PBE+U gives the Eu-Y-Fe-Cu compound Eu2Y4FeCu [Pmc21, no. 26] an E_f of 0.06 eV atom⁻¹.
PBEsol+D3(BJ) gives the cesium cadmium zinc germanide Cs4CdZnGe2 [C2/m, no. 12] (remark: doubtful: it includes the strain energy of another functional's geometry) an E_f of -0.16 eV atom⁻¹.
LAK gives Hf2Fe2Ir2TlGa [P-4m2, no. 115] (remark: doubtful: it includes the strain energy of another functional's geometry) an E_f of -0.14 eV atom⁻¹.
When YSn3 (Pm-3m) is measured, the formation enthalpy is -209.2 kJ/mol (calorimetry). SCAN gives the Y-Sn compound YSn3 [I4/mmm, no. 139] (remark: doubtful: it includes the strain energy of another functional's geometry) an E_f of -0.47 eV atom⁻¹.
RPA@PBEsol gives CrRh [R-3m] (remark: not the ground state; doubtful: it includes the strain energy of another functional's geometry) an E_f of 0.00 eV atom⁻¹.
PET-OMat-S (machine-learned potential) predicts that the Ir-Ni-Cu-Al compound IrNi2Cu2Al5 [P4mm, no. 99] has an E_f of -0.53 eV atom⁻¹.
HSE06 predicts that the Rh-Ru compound RhRu6 [R-3m, no. 166] has an E_f of 0.12 eV atom⁻¹.
PBEsol predicts that In2Sc3AlN6 [Pm] has an E_f of -1.14 eV atom⁻¹.
AM05 gives the nickel zinc arsenide NiZnAs [F-43m, no. 216] (remark: doubtful: it includes the strain energy of another functional's geometry) an E_f of -0.15 eV atom⁻¹.
PET-OMat-S (machine-learned potential) predicts that the Nb-W-Ag-Cu compound NbWAgCu [Pmm2, no. 25] has an E_f of 0.42 eV atom⁻¹.
HSE06 predicts that the Ni-Sn compound Ni4Sn [R-3m, no. 166] (remark: doubtful) has an E_f of 0.27 eV atom⁻¹.
r²SCAN gives ordered Ge1.25Si1.75C [Pm, no. 6] an E_f of 0.32 eV atom⁻¹.
AM05 predicts that BaYLiSe3 [P21/m] (remark: doubtful: it includes the strain energy of another functional's geometry) has an E_f of -1.81 eV atom⁻¹.
PBEsol predicts that Ti2V2CN3 [Cmmm, no. 65] has an E_f of -1.39 eV atom⁻¹.
PBEsol gives the hafnium niobium tungsten carbide HfNb2WC4 [R3m, no. 160] an E_f of -0.56 eV atom⁻¹.
r²SCAN+SOC predicts that Ga3AlBSb5 [R3m, no. 160] has an E_f of -0.02 eV atom⁻¹.